With PBEsol, we obtain for LaBiIn2O6 (P-3m1) (biaxial ε_∥ = -2.4%, (0001) plane) an average volume per atom of 15 Å^3/atom.
Calculations on cadmium chloride (R-3m) (biaxial ε_∥ = +1%, (0001) plane) with PBE+D3 yield an average volume per atom of 26 Å^3/atom. Experiment gives unstrained CdCl2 (R-3m) a volume of 24.94 Å³/atom (diffraction).
With PBE+D3(BJ), we obtain for B6N5Sb (Cm) an average volume per atom of 12 Å^3/atom.
With PBE, we obtain for KSrFe4As4 (C2/m) (+1% uniaxial deformation along [001]) an average volume per atom of 19 Å^3/atom.
Calculations on GaAlO3 (R3c) (pressure: 5 GPa) with PBEsol yield an average volume per atom of 9 Å^3/atom.
Calculations on MoPBr (P-6m2) (pressure: 1.5 GPa) with LDA yield an average volume per atom of 17 Å^3/atom.
With PET-OMAD-S (machine-learned potential), we obtain for Rh3AgB4 (Pmm2) (remark: doubtful: it relaxed to a cell whose proportions differ from the given one's by over 8%) an average volume per atom of 10 Å^3/atom.
With PBE, we obtain for Ga3PAs2 (P3m1) an average volume per atom of 23 Å^3/atom.
Calculations on SiC3 (P-4m2) (+3% biaxial strain in the (001) plane) with GFN1-xTB (tight binding) yield an average volume per atom of 9 Å^3/atom.
With r2SCAN, we obtain for cubic PbTiO3 (Pm-3m) an average volume per atom of 12 Å^3/atom. Measurements on PbTiO3 (P4mm) find a volume of 12.67 Å³/atom (158 K, diffraction).
With LDA, we obtain for In2Al2P3Bi (Pm) an average volume per atom of 25 Å^3/atom.
With PBE+D3(BJ), we obtain for tellurium-I (biaxial ε_∥ = -0.8%, (0001) plane) an average volume per atom of 31 Å^3/atom. In the lab, unstrained Te (P3221) shows a volume of 33.77 Å³/atom (diffraction).
With vdW-DF-C09, we obtain for Ti3Fe3Sn2 (P-6m2) an average volume per atom of 16 Å^3/atom.
Calculations on CuZnO2 (R3m) with PBE yield an average volume per atom of 12 Å^3/atom.
With PBE, we obtain for TiGeO4 (P-4m2) (pressure: 2 GPa) an average volume per atom of 10 Å^3/atom.
Calculations on HfZrN2 (P4/mmm) (+1% uniaxial strain along [100]) with PBEsol yield an average volume per atom of 12 Å^3/atom.
Calculations on W2MoSe9 (Cmmm) with PBE yield an average volume per atom of 33 Å^3/atom.
With PBE, we obtain for B1 barium selenide (biaxial ε_∥ = +0.8%, (001) plane) an average volume per atom of 38 Å^3/atom. Experimentally, unstrained BaSe (Fm-3m) has a volume of 35.94 Å³/atom (diffraction).
Calculations on B2 IrAl with LDA yield an average volume per atom of 13 Å^3/atom.
With PBE, we obtain for K2As2SnS6 (P-3) (+1.5% uniaxial deformation along [11-20]) an average volume per atom of 27 Å^3/atom. As measured, unstrained K2As2SnS6 (P-3) has a volume of 25.59 Å³/atom (293 K, diffraction).
Calculations on Y2PdInSn4 (P4/mmm) (+1.5% uniaxial strain along [110]) with PET-OMat-S (machine-learned potential) yield an average volume per atom of 24 Å^3/atom.
Calculations on Zn4SnSiO8 (I-4) (-0.5% biaxial strain in the (110) plane) with rigid-ion Morse (force field) yield an average volume per atom of 12 Å^3/atom.
Calculations on PdCo5 (P-6m2) with EAM (force field) yield an average volume per atom of 12 Å^3/atom.
With rigid-ion Morse (force field), we obtain for ordered Mg0.5Zn0.5O (P-4m2) (biaxial ε_∥ = +1%, (001) plane) an average volume per atom of 12 Å^3/atom.